DFT results

WC predicts that Co2CO (P-6m2) (on the lattice of Cr2CO) has a density of states within about 0.2 eV of the Fermi level of 0.962 states/eV per atom, a mean Fermi velocity of 1.750 10⁵ m/s, a spin polarisation near the Fermi level of -83.35 % and a largest spin moment on one atom of 0.988 μB.
PET-MAD-S 1.6 (machine-learned potential) predicts that CsCl-type PdIn (+2% biaxial strain in the (001) plane) (remark: without LO-TO splitting) has a highest zone-center phonon frequency of 133 cm⁻¹.
PBE+D3(BJ) gives GaAlSb2 (Cm) (+2.25% shear strain between [100] and [010]) a density of states within about 0.2 eV of the Fermi level of 0.393 states/eV per atom and a mean Fermi velocity of 9.108 10⁵ m/s.
DFT-PBE predicts that BaZrTe6 (Amm2) (+3% biaxial strain in the (001) plane) has a density of states within about 0.2 eV of the Fermi level of 0.494 states/eV per atom.
MS2 predicts that Pt (Fm-3m) has a volume of 14.9 Å³ per atom. Experimentally, it has a volume of 15.09 Å³/atom (diffraction).
PW91 predicts that ordered In0.5Al0.5P (P-4m2) (+0.8% biaxial strain in the (001) plane) has a volume of 23.9 Å³ per atom.
DFT-PBEsol gives Heusler Co2MnGa (Fm-3m) (+3% uniaxial strain along [110]) a density of 8.895 g/cm³, a mean distance to the nearest neighbour of 2.430 Å, a shortest distance from Co to its first shell of neighbours of 2.429 Å, a longest distance from Co to its first shell of neighbours of 2.472 Å and a mean transverse strain of -0.814 %.
DFT-PBEsol predicts that NaLaTi2O6 (sodium lanthanum titanate) (P4/mmm) (+2.25% shear strain between [110] and [001]) has a mean distance to the nearest neighbour of 2.074 Å, a shortest distance from O to its first shell of neighbours of 1.879 Å and a longest distance from O to its first shell of neighbours of 2.017 Å.
DFT-r2SCAN gives MnBi (manganese bismuth) (P6_3/mmc) (no spin) (remark: doubtful: it includes the strain energy of another functional's geometry) an energy relative to the ferromagnetic start of 1596 meV per Mn atom.
DFT-PBEsol gives WS2 (P42/mnm) a lowest optical phonon at the zone centre (negative if imaginary) of -59.63 cm⁻¹.
MACE-MPA-0 (machine-learned potential) predicts that Cd2SeTe (R-3m) (remark: doubtful: it includes the strain energy of another functional's geometry) has an energy relative to the P4/nmm structure of 0.72 meV/atom.
DFT-PBEsol predicts that LiCdIn2 (F-43m) has a formation energy of -0.11 eV per atom.
DFT (LDA) gives Pb2CuCdO4 (P4/mmm) a density of states within about 0.2 eV of the Fermi level of 0.111 states/eV per atom.
MACE-MPA-0 (machine-learned potential) predicts that TaNb2Co8Ni (Pmm2) has a formation energy of -0.20 eV per atom.
DFT-PBE gives Zn4S3O (Cm) (+2.4% biaxial strain in the (010) plane) a hole mass (harmonic mean over directions) of 0.365 m_e.
DFT-PBEsol gives Sn2HfNbO6 (P4/mmm) a volume of 13.4 Å³ per atom.
DFT-HSE06 gives Li5TaO5 (C2/m) a theoretical band gap of 5.23 eV.
rev-vdW-DF2 predicts that Ga4GeTe7 (P-3m1) has a theoretical band gap of 0.00 eV.
PBE+D3(BJ) gives wurtzite InP (P63mc) (-1% biaxial strain in the (0001) plane) (remark: without LO-TO splitting) a highest zone-center phonon frequency of 332 cm⁻¹. In experiments on InP (F-43m), the highest zone-centre phonon is 304 cm⁻¹ (at room temperature, by Raman scattering, on a single crystal).
PET-OMat-S (machine-learned potential) predicts that LaZn3C2 (P6/mmm) has an elastic constant C44 of 34.46 GPa.
DFT-PBEsol gives W2Si (I4/mcm) a density of 15.28 g/cm³, a mean distance to the nearest neighbour of 2.511 Å, a lattice constant a of 5.934 Å, a lattice constant c of 4.884 Å and a mean distance from the W site to its 15 nearest neighbours of 2.906 Å.
TPSS predicts that B1 cadmium sulphide has a theoretical smallest direct gap of 1.746 eV. When CdS (greenockite, P63mc) is measured, the band gap is 2.4 eV.
DFT-PBE predicts that In2NP (R3m) (remark: doubtful: the result may have an error that comes from the set-up or the analysis) has a mean distance from the In site to its first shell of neighbours of 2.344 Å.
DFT-PBEsol predicts that Sc5Y2N7 (C2/m) (on the lattice of Sc5In2N7) has a theoretical band gap of 0.00 eV.
revTPSS gives hexagonal diamond Sn (P63/mmc) (remark: doubtful) a density of states within about 0.2 eV of the Fermi level of 0.047 states/eV per atom.
DFT (LDA) predicts that ScGeSe2I (I-4m2) has a volume of 28.8 Å³ per atom.
DFT-r2SCAN predicts that α-LiAlO2 (R-3m) (-1% uniaxial strain along [0001]) (remark: without LO-TO splitting) has a highest zone-center phonon frequency of 734 cm⁻¹.
MACE-MPA-0 (machine-learned potential) predicts that HfWTe8 (P422) has an elastic constant C44 of 19.56 GPa.
CHGNet 0.3.0 (machine-learned potential) gives NaCuSe (P4/nmm) (+1% uniaxial strain along [110]) a lowest optical phonon at the zone centre (negative if imaginary) of 41.55 cm⁻¹.
DFT-PBE gives Sc2Ru3Ni3C2 (P-4m2) a bulk modulus of 210 GPa.
DFT-PBEsol predicts that Yb2SO (P4/mmm) (-2% biaxial strain in the (001) plane) (remark: 4f levels left out) has an energy relative to the unstrained cell of 11.37 meV/atom and a mean in-plane stress, positive in tension of -5.368 GPa.
r²SCAN+D4 gives LuZn3PAs2 (P-6m2) (-1% uniaxial strain along [0001]) a theoretical band gap of 1.18 eV.